Task: estimate the DFT-PBE result for magnesium tin nitride (P3m1) (remark: doubtful).
Answer: GH 56.62 GPa, Young's modulus (Voigt–Reuss–Hill average) 145.7 GPa, elastic tensor component C11 204.1 GPa, elastic tensor component C12 86.81 GPa, elastic tensor component C13 63.07 GPa and elastic tensor component C33 194.2 GPa

Q: What does rSCAN give for In2PAs (Cm)?
A: The formation energy from the elements is -0.37 eV atom⁻¹.

Task: estimate the PET-MAD-S 1.6 (machine-learned potential) result for YHf2Zr (Pmm2) (remark: without LO-TO splitting).
Answer: ω_max(Γ) 181 cm-1

Task: estimate the DFT-PBE result for ZnCdSe2 (P3m1).
Answer: reciprocal of the direction-averaged inverse hole effective mass 0.220 m0

Experiment gives unstrained ErNi2Si2 (I4/mmm) a volume of 14.84 Å³/atom (295 K, diffraction).
Task: estimate the DFT-PBEsol result for ErNi2Si2 (I4/mmm) (biaxial ε∥ = -1.5%, (100) plane).
Answer: average volume per atom 14.2 A^3/atom

Task: estimate the DFT-PBE result for Zn2SnSiO6 (R3) (+3.38% [0001]/[1-100] shear strain).
Answer: strain energy 3.088 meV per atom and σ_shear 2.832 GPa

Q: What does PW91 give for ScInO3 (R3c)?
A: The elastic tensor component C13 is 104.5 GPa, the elastic tensor component C33 is 214.5 GPa, the elastic tensor component C44 is 66.26 GPa, the Poisson's ratio from the Hill-averaged bulk and shear moduli is 0.315, the longitudinal wave speed cL in a polycrystal is 6.774 km/s and the isotropic aggregate VS is 3.519 km/s.

Task: estimate the DFT-PBEsol result for MnP-type nickel monosilicide (biaxial ε∥ = +2.4%, (001) plane).
Answer: density of electronic states g(E) within roughly 0.2 eV on either side of the Fermi level 0.235 states/eV per atom, strain energy 11.88 meV per atom and average in-plane normal stress (+ tensile, − compressive) 6.634 GPa

Q: What does PET-MAD-S 1.6 (machine-learned potential) give for Pt5SbPb (P4/mmm) (remark: without LO-TO splitting)?
A: The ω_max(Γ) is 162 cm-1.

Task: estimate the rigid-ion Morse (force field) result for SrSc2ZrO6 (Pmc21) (remark: without LO-TO splitting).
Answer: ω_max(Γ) 831 cm-1

Q: What does PET-OMAD-S (machine-learned potential) give for Ti2AlC MAX phase (P63/mmc) (at 3 GPa)?
A: The average volume per atom is 13.3 A^3/atom.

Task: estimate the DFT-PBEsol result for Cr3NiAs4 (P-3m1).
Answer: density of electronic states g(E) within roughly 0.2 eV on either side of the Fermi level 0.723 states/eV per atom, spin polarization near the Fermi level 12.85 % and maximum local spin moment 2.238 μ_B

Task: estimate the DFT-PBEsol result for IrCrO4 (Cmmm) (remark: not the ground state).
Answer: average volume per atom 10.0 A^3/atom

Q: What does DFT-r2SCAN give for Pb2AlTaO6 (P4/mmm) (biaxial ε∥ = -0.5%, (001) plane)?
A: The average volume per atom is 12.2 A^3/atom.

Experiment gives RbBr (Fm-3m) a band gap of 7.2 eV (rock salt, mostly low-temperature values).
Q: What does DFT-PBE give for rock-salt RbBr (Fm-3m)?
A: The theoretical VBM–CBM gap is 4.37 eV.

Task: estimate the SevenNet-0 (machine-learned potential) result for TiMoN2 (R-3m).
Answer: formation energy from the elements -1.07 eV atom⁻¹

Task: estimate the DFT-PBEsol result for Ti3VC2N2 (Cm).
Answer: theoretical VBM–CBM gap 0.00 eV

Task: estimate the PET-OMAD-S (machine-learned potential) result for B1 scandium monosulfide (biaxial ε∥ = +0.75%, (110) plane).
Answer: strain energy 1.151 meV per atom and average in-plane normal stress (+ tensile, − compressive) 1.424 GPa

Task: estimate the DFT-PBEsol result for VTa (P-3m1).
Answer: average volume per atom 15.8 A^3/atom

Task: estimate the LAK result for AgCuSn2 (Pmma).
Answer: theoretical VBM–CBM gap 0.00 eV

Task: estimate the SevenNet-l3i5 (machine-learned potential) result for wurtzite beryllium telluride (biaxially strained by -3.6% in the (0001) plane, cell otherwise fixed).
Answer: strain energy 25.23 meV per atom and average in-plane normal stress (+ tensile, − compressive) -5.370 GPa

Task: estimate the DFT-PBEsol result for Hf2ZrTi2O10 (R3m).
Answer: formation energy from the elements -3.31 eV atom⁻¹

When unstrained RbO3Cl (R3m) is measured, the volume is 17.51 Å³/atom (diffraction).
Task: estimate the PET-OMat-S (machine-learned potential) result for RbO3Cl (R3m) (uniaxial strain ε = -0.8% along [1-100]).
Answer: average volume per atom 20.1 A^3/atom

Task: estimate the MACE-MPA-0 (machine-learned potential) result for GeSb2S4 (I-4m2).
Answer: average volume per atom 23.4 A^3/atom